DFT results

Hf₂ZrNbO₈ [Pmm2, no. 25], under biaxial strain of +1.2% in the (010) plane; PBE (remark: doubtful); N(E) within ~0.4 eV of EF: 0.262 states/eV per atom
MnFeNi [I4mm, no. 107]; PBEsol (remark: doubtful: the cells may be in different spin or electronic states, so their differences needn't come from the stated change); net magnetization: 0.19 Bohr magnetons per atom
vacancy-ordered double perovskite Cs₂HfCl₆; HSE06@PBE; theoretical minimum direct energy gap: 5.828 eV [expt.: optical gap 5.6 eV (powder, photoluminescence excitation maximum of the intrinsic 375 nm emission)]
Ti7C3N4 [I4mm], +3% biaxial strain in the (001) plane, other dimensions held; PET-OMat-S (machine-learned potential); E_strained − E_unstrained: 31.69 meV per atom; mean biaxial stress (tension positive): 16.03 GPa
CaCN₂ [R-3m, no. 166], -1.2% [11-20] uniaxial strain; SCAN; hole conductivity effective mass (directional harmonic mean): 0.853 m_0; E_strained − E_unstrained: 0.425 meV per atom; uniaxial tensile stress (negative in compression): -1.009 GPa
SnGe [Imm2], +2% biaxial strain in the (010) plane; r²SCAN; longest Ge bond length in the first coordination shell: 2.684 Å; ε⊥ (normal to the (010) plane): -1.335 %
3C-SiC [F-43m], +1.5% biaxial strain in the (110) plane; PBEsol+D3(BJ); average volume per atom: 10.4 A^3/atom [expt.: unstrained SiC (F-43m): volume 10.35 Å³/atom (diffraction)]
Ru₇B₃ [P6₃mc, no. 186], under biaxial strain of +2% in the (10-10) plane; r²SCAN; cell parameter along the c axis: 4.805 Å; ρ_calc: 10.57 g cm⁻³; average nearest-neighbor distance ⟨dNN⟩: 2.141 Å; shortest center-to-vertex distance in the Ru coordination polyhedron: 2.123 Å; longest Ru bond length in the first coordination shell: 2.252 Å; ε⊥ (normal to the (10-10) plane): -1.775 % [expt.: unstrained Ru7B3 (P63mc): a = 7.467, c = 4.71 Å (diffraction); unstrained Ru7B3 (P63mc): density 10.789 g/cm³ (X-ray)]